{"compound": "La3GaO6", "space_group": "Cmc21", "method": "DFT (r2SCAN)", "remark": "without LO-TO splitting", "ω_max(Γ) [cm-1]": 641}
{"compound": "Sr(PF6)2", "space_group": "P-4m2", "method": "r2SCAN+rVV10", "remark": "without LO-TO splitting", "ω_max(Γ) [cm-1]": 923}
{"compound": "PrCrGe3", "space_group": "P63/mmc", "method": "DFT (r2SCAN)", "remark": "without LO-TO splitting", "ω_max(Γ) [cm-1]": 283}
{"compound": "hexagonal Mn3Ge", "space_group": "P63/mmc", "method": "DFT (r2SCAN)", "remark": "without LO-TO splitting", "ω_max(Γ) [cm-1]": 259}
{"compound": "Ca4TeSe3", "space_group": "P2/c", "method": "r2SCAN+rVV10", "remark": "without LO-TO splitting", "ω_max(Γ) [cm-1]": 253}
{"compound": "Ba2PO3N", "space_group": "Pnma", "method": "DFT (r2SCAN)", "remark": "without LO-TO splitting", "ω_max(Γ) [cm-1]": 1098}
{"compound": "Na4Mn2O5", "space_group": "Fddd", "method": "r2SCAN+U", "remark": "without LO-TO splitting", "ω_max(Γ) [cm-1]": 637}
{"compound": "Y3MnO7", "space_group": "C2221", "method": "r2SCAN+U", "remark": "without LO-TO splitting", "ω_max(Γ) [cm-1]": 683}
{"compound": "CaLaAgTe2Se", "space_group": "Cmcm", "method": "r2SCAN+rVV10", "remark": "without LO-TO splitting", "ω_max(Γ) [cm-1]": 163}
{"compound": "TlSnBr3", "space_group": "R3c", "method": "r2SCAN+rVV10", "remark": "has imaginary modes; without LO-TO splitting", "ω_max(Γ) [cm-1]": 181}
{"compound": "MnAlIrO6", "space_group": "P-31c", "method": "r2SCAN+U", "remark": "without LO-TO splitting", "ω_max(Γ) [cm-1]": 661}
{"compound": "BeIn2Se4", "space_group": "I-42m", "method": "r2SCAN+rVV10", "remark": "without LO-TO splitting", "ω_max(Γ) [cm-1]": 480}
{"compound": "Sr7H12Br2", "space_group": "P-6", "method": "DFT (r2SCAN)", "remark": "without LO-TO splitting", "ω_max(Γ) [cm-1]": 1068}
{"compound": "Cd2OSe", "space_group": "I-42d", "method": "DFT (r2SCAN)", "remark": "without LO-TO splitting", "ω_max(Γ) [cm-1]": 429}
{"compound": "RbCoF3", "space_group": "Cmcm", "method": "r2SCAN+U", "remark": "without LO-TO splitting", "ω_max(Γ) [cm-1]": 520, "experiment": "RbCoF3 (Pm-3m): highest zone-centre phonon = 372.6 cm⁻¹ (infrared reflectivity fit)"}
{"compound": "Zn4SeS3", "space_group": "P-43m", "method": "DFT (r2SCAN)", "remark": "without LO-TO splitting", "ω_max(Γ) [cm-1]": 312}
{"compound": "Mg3Mn2Al18", "space_group": "Fd-3m", "method": "DFT (r2SCAN)", "remark": "without LO-TO splitting", "ω_max(Γ) [cm-1]": 393}
{"compound": "Ba2CrO4", "space_group": "P21/c", "method": "r2SCAN+U", "remark": "without LO-TO splitting", "ω_max(Γ) [cm-1]": 772}
{"compound": "AcGaIrO6", "space_group": "P312", "method": "DFT (r2SCAN)", "remark": "has imaginary modes; without LO-TO splitting", "ω_max(Γ) [cm-1]": 736}
{"compound": "Ag2CrSe2F", "space_group": "Pmmn", "method": "DFT (r2SCAN)", "remark": "has imaginary modes; without LO-TO splitting", "ω_max(Γ) [cm-1]": 271}
{"compound": "Rb2SnSbH", "space_group": "P21/m", "method": "r2SCAN+rVV10", "remark": "without LO-TO splitting", "ω_max(Γ) [cm-1]": 1436}
{"compound": "Bi4SeS5", "space_group": "C2/m", "method": "r2SCAN+rVV10", "remark": "without LO-TO splitting", "ω_max(Γ) [cm-1]": 281}
{"compound": "ilmenite-type LiNbO3", "space_group": "R-3", "method": "DFT (r2SCAN)", "remark": "without LO-TO splitting", "ω_max(Γ) [cm-1]": 789, "experiment": "highest zone-centre phonon = 738 cm⁻¹ (powder, Raman scattering)"}
{"compound": "KSe3", "space_group": "C2", "method": "r2SCAN+rVV10", "remark": "without LO-TO splitting", "ω_max(Γ) [cm-1]": 258}
{"compound": "Sr3Mn2NbO9", "space_group": "P-3m1", "method": "r2SCAN+U", "remark": "without LO-TO splitting", "ω_max(Γ) [cm-1]": 843}
{"compound": "Sr2HfRuO6", "space_group": "I4/m", "method": "PBEsol+U", "remark": "without LO-TO splitting", "ω_max(Γ) [cm-1]": 812}
{"compound": "MgTeO3·6H2O", "space_group": "R3", "method": "r2SCAN+rVV10", "remark": "without LO-TO splitting", "ω_max(Γ) [cm-1]": 3431}
{"compound": "ZnGaAlSe4", "space_group": "I-4", "method": "DFT (r2SCAN)", "remark": "without LO-TO splitting", "ω_max(Γ) [cm-1]": 379}
{"compound": "LaScO3", "space_group": "R-3c", "method": "DFT (r2SCAN)", "remark": "has imaginary modes; without LO-TO splitting", "ω_max(Γ) [cm-1]": 697}
{"compound": "Ag2Sc2ZrS6", "space_group": "P-31m", "method": "DFT (r2SCAN)", "remark": "without LO-TO splitting", "ω_max(Γ) [cm-1]": 333}
{"compound": "GaGeTe3", "space_group": "Cmc21", "method": "r2SCAN+rVV10", "remark": "has imaginary modes; without LO-TO splitting", "ω_max(Γ) [cm-1]": 230}
{"compound": "Pb2O3", "space_group": "Pnma", "method": "DFT (r2SCAN)", "remark": "has imaginary modes; without LO-TO splitting", "ω_max(Γ) [cm-1]": 571}